Task: estimate the PET-OMat-S (machine-learned potential) result for zinc-blende InSb (space group F-43m).
Answer: volume per atom 36.5 Å^3/atom
Measurements on it find a volume of 33.98 Å³/atom (diffraction).

Task: estimate the rSCAN result for half-Heusler TiNiGe (space group F-43m, #216).
Answer: theoretical Eg^dir 1.628 eV

Task: estimate the DFT-PBEsol result for Sc3PdGa5 (space group P-62m, #189).
Answer: lowest zone-centre optic mode frequency (negative when imaginary) 97.35 cm⁻¹, basal-plane resistivity due to electron-phonon scattering at room temperature 34.69 μΩ cm, 300 K lattice-scattering resistivity along c 20.99 μΩ cm, electron-phonon coupling constant λ 0.176 and electron MFP at room temperature 11.09 nm

Task: estimate the PET-MAD-S 1.6 (machine-learned potential) result for Ta3In (space group P4/mmm) (+1.2% biaxial strain in the (100) plane).
Answer: volume per atom 18.8 Å^3/atom

Q: What does PET-OMAD-S (machine-learned potential) give for In3Ga2Bi5 (space group R3m) (on the lattice of In3Ga2Sb5)?
A: The lowest zone-centre optic mode frequency (negative when imaginary) is 12.20 cm⁻¹.

Q: What does DD-RSH-CAM give for MgCdSn2P4 (space group I-4)?
A: The theoretical energy gap is 1.55 eV.

Task: estimate the HISS result for CuSnSb2 (space group Cmmm, #65).
Answer: bulk modulus K 64 GPa

Task: estimate the hybrid DFT (HSE06) result for Cu3Au-type Pt3In (under uniaxial strain of +3.6% in the [001] direction) (remark: doubtful).
Answer: E(ε) − E(0) 10.76 meV per atom

Task: estimate the r2SCAN+D3(BJ) result for PNO2F6 (space group C2/m, #12).
Answer: ΔEf -1.97 eV per atom

Task: estimate the hybrid DFT (HSE06) result for ZnGa2GeN4 (space group Pmm2, #25) (cell parameters taken from ZnGa2SnN4).
Answer: theoretical energy gap 1.35 eV
Experimentally, unstrained ZnGa2GeN4 (alloy, P63mc) has a band gap of 3.02 eV.

Q: What does DFT (r2SCAN) give for In7PAs6 (space group R3m, #160)?
A: The volume per atom is 28.1 Å^3/atom.

Task: estimate the hybrid DFT (HSE06) result for In3AsS2 (space group Immm, #71).
Answer: lowest zone-centre optic mode frequency (negative when imaginary) 40.04 cm⁻¹